Simulation summary

Crystal & Symmetry & Case & Theory & Remark & Cell volume per atom [Å3/atom] & experimental value \\
\hline
CdZn₅P₄ & P-42m & - & DFT (LDA) & - & 18 & - \\
hcp Fe & - & +1.5% biaxial strain in the (10-10) plane & DFT-PBE & doubtful & 10 & unstrained Fe (Im-3m): volume 11.77 Å³/atom (300 K, diffraction) \\
PdNi₃GeSi₃ & Pm & -1.5% biaxial strain in the (100) plane & PET-OMat-S (machine-learned potential) & - & 13 & - \\
LiSbS₂ & C2/c & - & PET-MAD-S 1.6 (machine-learned potential) & - & 22 & - \\
HfTiVN₃ & P-3m1 & P-3m1 order with 0% unlike pairs & SevenNet-l3i5 (machine-learned potential) & - & 10 & - \\
GeSiO₄ & Cmmm & -1% uniaxial strain along [100] & DFT (LDA) & - & 8 & - \\
AlB2-type ScB2 & P6/mmm & at 3 GPa & DFT-PBEsol & - & 10 & ScB2 (P6/mmm) at ambient pressure: volume 10.08 Å³/atom (diffraction) \\
In₅AlSb₆ & P3m1 & - & DFT-r2SCAN & - & 34 & - \\